DFT-PBEsol gives tetragonal CdF6Sn (P4/mmm, tetragonal) a volume of 19.1 Å³ per atom. In the lab, CdF6Sn (R-3) shows a volume of 15.06 Å³/atom (diffraction). PBEsol+DMFT gives Cu substituting for Mg in MgZn2Se3 (I-4m2) (11.1% Cu) a largest lasting moment of a d shell in the paramagnet of 0.008 μB and a largest instantaneous moment of a d shell of 0.177 μB. SCAN gives a lead-on-strontium substitution (10-fold site) in tetragonal O5SiSr3 (I4/mcm, tetragonal) (1 out of 12) (remark: doubtful: it includes the strain energy of another functional's geometry) a substitution energy of 4.56 eV. BEEF-vdW predicts that a tetragonal Rh2W(101) slab (I4_1/amd, tetragonal) (7.6 Å slab) has a density of states within about 0.2 eV of the Fermi level of 0.918 states/eV per atom. evGW0@r²SCAN predicts that Au substituting for Cd (next to 3 O) in Cd3O2S (Cc) (1 in 18) (remark: doubtful: the k-mesh, or the interpolation on it, may be too coarse) has a computed widest gap near the Fermi level of 0.592 eV and a computed gap between filled and empty levels of 0.592 eV. HISS+SOC gives a rhombohedral CTaTiZn(11-20) slab (R3m, rhombohedral) (7.7 Å slab) a computed band gap of 0.00 eV. DFT-PBEsol gives YSc2Sb3 (I4/mmm) a bulk modulus of 69 GPa. DFT-r2SCAN predicts that an indium-on-gallium substitution in chalcopyrite AgGaTe2 (1 out of 8) has a lattice constant a of 6.387 Å, a lattice constant c of 12.21 Å, a mean distance from the doped site to its 4 nearest neighbours of 2.802 Å and a change in volume per atom of 1.363 %. DFT-r2SCAN gives the neutral aluminum vacancy (site 3 of 5) in tetragonal AgAl7La2 (P-4m2, tetragonal) (40 atoms per supercell, pure elements as reference) a defect formation energy of 0.86 eV. DFT-PBEsol gives hexagonal Ca2ClN (P6_3/mmc, hexagonal) a volume of 18.5 Å³ per atom. HISS predicts that a germanium-on-tin substitution in tetragonal Mg2P4SiSn (I-4, tetragonal) (1 out of 8) has a computed widest gap near the Fermi level of 2.553 eV and a computed gap between filled and empty levels of 2.553 eV. DFT-HSE06 predicts that a nitrogen-on-oxygen substitution in tetragonal BeCdO2 (I-42d, tetragonal) (doped with 5% nitrogen) has a lattice constant a of 4.621 Å, a lattice constant c of 7.811 Å, a mean distance from the doped site to its 2 nearest neighbours of 1.722 Å and a change in volume per atom of 0.647 %. SG4 gives monoclinic As4Ni2Pd2TiZr2 (Pm, monoclinic) a computed band gap of 0.00 eV. DFT-r2SCAN gives the neutral zinc vacancy (site 1 of 4) in trigonal Mg3RuZn8 (P3m1, trigonal) (36 atoms per supercell, pure elements as reference) a defect formation energy of 0.90 eV. DFT-r2SCAN gives a neutral niobium self-interstitial in tetragonal AlIr2NbSr (I-4m2, tetragonal) (25 atoms per supercell, pure elements as reference) a defect formation energy of 2.03 eV. DFT-r2SCAN gives a rhombohedral Al2NiSr(11-20) slab (R3m, rhombohedral) (10.5 Å slab) a work function of 3.42 eV.